First-principles data

PtNi in P-6m2, No. 187, under uniaxial strain of +3.6% in the [0001] direction; r2SCAN; net magnetization: 0.57 Bohr magnetons per atom; vs expt.: unstrained Ni0.5Pt0.5 (alloy, Fm-3m): saturation moment per atom 0.22 μB (average moment per atom)
L12 Rh3Nb; MACE-MPA-0 (machine-learned potential); bulk modulus K: 265 GPa
4H-SnS2 in P63mc, No. 186; PBE+D3(BJ); εs: 15.0; vs expt.: SnS2 (P-3m1): static permittivity 17.8 (in the basal plane, infrared reflectivity)
HfNI, nanosheet, in-plane εxx = εyy = +2%; PBE; lowest Γ-point phonon frequency excluding acoustic modes (imaginary reported as negative): 60.14 cm⁻¹
CrN in I4/mmm, No. 139; PBEsol; Debye temperature derived from elastic moduli: 762.9 K
AgTaO3 in Pm-3m, -3% biaxial strain in the (001) plane; CHGNet 0.3.0 (machine-learned potential) (remark: without LO-TO splitting); highest optical phonon frequency at Γ: 635 cm⁻¹
Mo2WTa in P2/m, No. 10, (001) biaxial strain, ε = +2%; r2SCAN; average volume per atom: 16.6 Å^3/atom
cubic perovskite AlLaO3, +1.6% biaxial (001) strain at constant perpendicular cell length; PET-MAD-S 1.6 (machine-learned potential); E(ε) − E(0): 7.629 meV per atom; average in-plane normal stress (+ tensile, − compressive): 6.792 GPa
Li2O in Fm-3m, No. 225, (110) biaxial strain, ε = +1.2%; rigid-ion Morse (force field); average volume per atom: 8.4 Å^3/atom; vs expt.: unstrained Li2O (Fm-3m): volume 8.23 Å³/atom (diffraction)
Pb2ZrTiO6 in Pmm2, +1% biaxial strain in the (001) plane; MACE-MPA-0 (machine-learned potential); lowest Γ-point phonon frequency excluding acoustic modes (imaginary reported as negative): 36.48 cm⁻¹
GeSc2SeTe3, sheet, -0.5% biaxial strain in its plane; LDA+SOC (remark: doubtful); vacuum work function: 4.92 eV
In2AlAs3 in P3m1, -3% uniaxial strain along [1-100], other dimensions held; r²SCAN+rVV10; calculated smallest direct gap: 0.731 eV
GeBi2STe3, nanosheet; HSE06; calculated band gap: 0.46 eV
NiAl5 in R-3c; MACE-MPA-0 (machine-learned potential); VRH shear modulus G: 20.42 GPa; Young's modulus E in the Hill approximation: 57.21 GPa; c11: 135.7 GPa; c12: 83.73 GPa; c13: 80.67 GPa; c33: 110.6 GPa
Mg4GeSiO8 in P3m1, No. 156; rigid-ion Morse (force field); bulk modulus K: 110 GPa
ordered Ge0.5Si2.5N4 in Pm, No. 6; GFN1-xTB (tight binding); effective mass of electrons: 0.89 m0
MoNbN2 in P-6m2, No. 187, +4.5% shear deformation between [0001] and [1-100]; PBE; near-Fermi-level density of states (DOS, window half-width ≈ 0.2 eV): 0.416 states/eV per atom; E(ε) − E(0): 16.81 meV per atom; τ_shear: 11.39 GPa
AgNb in P4/nmm, No. 129, (001) biaxial strain, ε = +1%; PBE; near-Fermi-level density of states (DOS, window half-width ≈ 0.2 eV): 0.782 states/eV per atom; ⟨vF⟩: 3.989 10⁵ m/s; E(ε) − E(0): 2.470 meV per atom; average in-plane normal stress (+ tensile, − compressive): 2.033 GPa
InN in F-43m; PBEsol; average volume per atom: 15.5 Å^3/atom; vs expt.: InN (P63mc): volume 15.39 Å³/atom (diffraction)
Li4MgGeO4 in C2/m, at 7.5 GPa; PBEsol; distance from lithium to the furthest atom in its first coordination sphere: 2.120 Å; relative volume variation: -7.218 %
TaNaN2 in R-3m, No. 166; r2SCAN; effective mass of electrons: 0.38 m0
NbCrS2O10 in P4, No. 75, under uniaxial strain of +2% in the [100] direction; PBEsol (remark: doubtful); near-Fermi-level density of states (DOS, window half-width ≈ 0.4 eV): 0.267 states/eV per atom; spin polarization around the Fermi energy: 49.58 %
Lu2MnFe3 in P3m1; PBE; maximum spin magnetic moment on a single atom: 2.080 Bohr magnetons
Ba3HfZr2O9 in Cmmm, +1.5% biaxial strain in the (001) plane; PBEsol; average volume per atom: 14.9 Å^3/atom